Computed values

formula & space group & system & method & remark & computed E$_{g}$ [eV] & expt. \\
\hline
Mo2PtB2 & Immm & - & optPBE-vdW & - & 0.00 & - \\
Hf1 S1 Se1 & P3m1 & -4.5% biaxial strain in the (0001) plane, other dimensions held & rev-vdW-DF2 & - & 0.00 & - \\
inverse Heusler Fe2CoSi & F-43m & - & HISS & - & 0.00 & - \\
Al1 In1 N1 Sb1 & R3m & - & r2SCAN & - & 0.00 & - \\
wurtzite BeSe & - & +3% biaxial strain in the (11-20) plane, other dimensions held & GLLB-SC & - & 4.92 & unstrained BeSe (F-43m): band gap = 4.0 eV \\
corundum-type V$_{2}$O$_{3}$ & - & - & HSEsol & doubtful & 0.77 & V2O3 (phase not stated): band gap = 0.66 eV (low-temperature insulating phase) \\
chalcopyrite MgSiP$_{2}$ & - & - & HSEsol & - & 1.85 & band gap = 2.2 eV \\
Nb3Co & Pm-3n & - & MN12-SX & - & 0.00 & - \\
Al1 Cu1 S1 Se1 & I2$_{1}$2$_{1}$2$_{1}$ & - & HSE06 & - & 2.66 & - \\
Cr1 Rb1 S2 & R3m & -2% biaxial strain in the (10-10) plane & MS-PBEl & - & 1.89 & - \\
F6 Ir1 K2 Na1 & Fm$\bar{3}$m & - & HSE06 & - & 4.58 & - \\
Hf2 O8 Ti1 Zr1 & Imm2 & - & GLLB-SC & - & 4.90 & - \\